{"formula": "Ga3P2As", "sg": "I-4m2", "xc": "DFT (PBEsol)", "unit-cell parameter a [Å]": 3.899, "unit-cell edge length c [Å]": 16.50, "mass density [g/cm3]": 4.581, "average distance from each atom to its closest neighbor [Å]": 2.376, "separation of the closest pair of atoms [Å]": 2.366}
{"formula": "FeNiB2", "sg": "Amm2", "case": "(010) surface, 5.7 Å film", "xc": "RPBE", "magnetic moment [Bohr magnetons per atom]": 0.3}
{"formula": "(0 0 1)-oriented B1 KF surface", "case": "slab thickness = 15.9 Å", "experiment": "KF (Fm-3m): ionisation energy 10.44 eV (photoelectric threshold)", "xc": "SCAN", "valence band maximum below the vacuum level [eV]": 6.4}
{"formula": "InGaO3", "sg": "R32", "xc": "DFT (PBEsol)", "E_form [eV per atom]": -1.8}
{"formula": "CdI2-type HfS2", "case": "2D sheet, N = 5 layers", "xc": "MACE-MPA-0+D3(BJ) (machine-learned potential)", "energy of cleavage [J/m²]": 0.4}
{"formula": "(0 0 1)-oriented rock-salt VC surface", "sg": "Fm-3m", "case": "slab thickness = 16.6 Å", "experiment": "VC (Fm-3m): mean surface energy 1.35 J/m²", "xc": "SevenNet-l3i5 (machine-learned potential)", "surface energy γ [J/m²]": 1.5}
{"formula": "TiSi", "sg": "Cmmm", "case": "Ge-on-Si substitution (GeSi), +1.2% equibiaxial strain parallel to (100), Ge doping level 25%", "xc": "DFT (r2SCAN)", "DOS within ~0.4 eV of EF [states/eV per atom]": 0.548}
{"formula": "(1 0 0)-oriented D022 VNi3 surface", "case": "slab thickness = 7.1 Å", "xc": "DFT (r2SCAN)", "surface energy γ [J/m²]": 3.0}
{"formula": "beta-AlF3", "case": "Si-on-Al substitution (SiAl) (site 1 of 2), substitution level 1/6", "xc": "DFT (PBE)", "unit-cell parameter a [Å]": 7.088, "b [Å]": 12.34, "unit-cell edge length c [Å]": 7.336, "average bond length at the dopant site (6 nearest neighbors) [Å]": 1.894, "per-atom volume change ΔV/V0 [%]": 2.304}
{"formula": "TiNbCuAl5", "sg": "P4/mmm", "case": "Zr-on-Nb substitution (ZrNb), substitution level 1/4", "xc": "DFT (r2SCAN)", "substitutional energy [eV]": 0.0}
{"formula": "PbO", "sg": "Pmn21", "case": "2D sheet, number of layers: 1", "experiment": "bulk PbO (phase not stated): band gap 2.8 eV", "xc": "DFT (PBE)", "calculated E_gap [eV]": 2.4}
{"formula": "TiSnSe4", "sg": "C2/m", "case": "sheet, 1 layer", "xc": "PBE+D3(BJ)", "remark": "doubtful", "energy of cleavage [J/m²]": 0.4}
{"formula": "ordered Cd0.5Zn0.5S0.5Se0.5", "sg": "R3m", "experiment": "Cd0.5Zn0.5S0.5Se0.5 (wurtzite, P63mc): band gap 2.43 eV (film, 300 K, optical transmission)", "xc": "HSE06@PBE", "calculated E_gap [eV]": 1.4}
{"formula": "GaAlN2", "sg": "R3m", "case": "(11-20) surface, 6.3 Å film", "xc": "hybrid DFT (HSE06)", "calculated E_gap [eV]": 3.2}
{"formula": "fluorite-type CoSi2", "case": "Cu-on-Co substitution (CuCo), substitution level 1/8", "xc": "DFT (PBE)", "DOS within ~0.4 eV of EF [states/eV per atom]": 0.263}
{"formula": "TaNbVN3", "sg": "P3m1", "case": "C-on-N substitution (C_N) (next to 3 Ta and 3 V), substitution level 1/12", "xc": "DFT-LDA", "remark": "doubtful", "DOS within ~0.4 eV of EF [states/eV per atom]": 0.236}